NaSbTe₂ in Fdd2
functional: HSE06
calculated band-gap energy: 1.21 eV
expt.: NaSbTe2 (alloy, Fm-3m): band gap = 0.47 eV

ZrP₂O₇ in R3̄
functional: HSE06
calculated band-gap energy: 6.58 eV